K7Ta(SO4)6 (R-3): theory against experiment

Volume. Calculations give 16.33 Å³/atom with r²SCAN. Experiment gives 15.80 Å³/atom (diffraction).